β-H₂CdO₂, freestanding sheet, 4-layer-thick film; HSE06@PBE; ionization energy: 5.56 eV
rhombohedral GaAlNP (space group R3m, rhombohedral), neutral antisite gallium on the phosphorus sublattice (Ga_P), 28 atoms per supercell, pure elements as reference; PBE+D4 (remark: doubtful: it includes the strain energy of another functional's geometry); formation energy: 2.86 eV
hexagonal ordered Ge₁.₅Si₁.₅N₄ (space group P6̄, hexagonal), neutral interstitial oxygen atom (Oᵢ), 28 atoms per supercell; PBEsol; largest shift of a host atom: 0.161 Å
Cs2NaGaCl6 (space group R-3m); MACE-MPA-0 (machine-learned potential); formation energy: -1.75 eV/atom
monoclinic YTaO₄ (space group P2₁, monoclinic); PBE0@PBE; computed widest gap near the Fermi level: 5.759 eV; computed gap between filled and empty levels: 5.759 eV; vs measured: YTaO4 (P2/c): band gap = 5.1 eV (powder, absorption edge and luminescence excitation)
Hf4ZrSe10 (space group C2/m), sheet, 1 layer; r²SCAN+D3(BJ) (remark: doubtful); mean electron effective mass: 0.38 m_e
trigonal ScAl₂Ga₃As₆ (space group P31m, trigonal); r2SCAN; computed band gap: 1.23 eV
hexagonal AgRhO₂(101̄0) surface (space group P6₃/mmc, hexagonal), film thickness 13.2 Å; PW91 (remark: doubtful: the gap is so narrow that the bands may be crossed or inverted); computed smallest direct gap: 0.374 eV
rutile TiO2 (space group P42/mnm), W substituting for Ti, 1 in 8; HSE06 (remark: doubtful: the moment doesn't fit the electron count, so bands are partly filled on this k-mesh); computed widest gap near the Fermi level: 2.689 eV; computed gap between filled and empty levels: 0.000 eV; net spin moment of the cell: 1.499 μB; largest spin moment on one atom: 0.783 μB; vs measured: undoped TiO2 (rutile, P42/mnm): band gap = 3.0 eV
orthorhombic WTiO₄(100) surface (space group Pmma, orthorhombic), film thickness 7.9 Å; PBEsol; work function: 4.52 eV
trigonal K₂TiF₆ (space group P3̄m1, trigonal); PBE; elastic constant C44: 8.17 GPa; Poisson's ratio (Hill average): 0.305; longitudinal speed of sound in a polycrystal: 3.927 km/s; transverse speed of sound in a polycrystal: 2.079 km/s; elastic Debye temperature: 277.3 K
Mo (space group Im-3m); r²SCAN+D3(BJ)-ATM+SOC; volume: 15.5 Å³/atom; vs measured: volume = 15.59 Å³/atom (diffraction)
rhombohedral ordered Mg₀.₅Hg₀.₅S(112̄0) surface (space group R3m, rhombohedral), film thickness 4.1 Å; PBEsol+D3(BJ); ionization energy: 6.08 eV
trigonal In₂AlSbAs₂ (space group P3m1, trigonal); PBE; volume: 29.5 Å³/atom
fluorite-type ScH₂(110) surface (space group Fm3̄m, cubic), film thickness 10.0 Å; PBEsol; surface energy: 1.42 J/m2
β-Sn-type InSb(100) surface, film thickness 8.7 Å; PBEsol; density of states within about 0.2 eV of the Fermi level: 0.391 states/eV per atom
alpha-cristobalite SiO₂(001) surface (space group P4₃2₁2, tetragonal), film thickness 5.3 Å; HSE06; ionization energy: 9.14 eV; vs measured: SiO2 (amorphous): ionisation energy = 9.4 eV
tetragonal TiNiCuZn(110) surface (space group P4mm, tetragonal), film thickness 6.5 Å; PBEsol; work function: 4.39 eV
ZrWC2 (space group P-6m2); MACE-MPA-0 (machine-learned potential) (remark: without LO-TO splitting); highest zone-center phonon frequency: 562 cm-1
rutile HfO₂(001) surface, film thickness 11.3 Å; PBE; mean distance to the nearest neighbour: 2.017 Å; distance between the film's outermost nuclei: 9.675 Å; shortest distance between two atoms: 1.941 Å
Mg3NF3 (space group Pm-3m); PBEsol; lattice constant a: 4.215 Å; vs measured: a = 4.216 Å (diffraction)
monoclinic Mg₂ZnCd₂O₅ (space group Cm, monoclinic); MACE-MPA-0 (machine-learned potential); shear modulus (Hill average): 32.01 GPa; Young's modulus (Hill average): 86.74 GPa; highest zone-centre vibration of the computed cell: 526.8 cm⁻¹; energy of mixing from Mg2Zn3O5 and Mg2Cd3O5 in the Cm structure: 4.942 meV/atom
tetragonal ordered Hf₀.₅Zr₀.₅S₂(100) surface (space group I4̄m2, tetragonal), film thickness 7.6 Å; r2SCAN; surface energy: 0.45 J/m2
cubic MgO (space group Fm3̄m, cubic), neutral oxygen interstitial (Oᵢ), 54 atoms per supercell; r2SCAN; largest shift of a host atom: 0.697 Å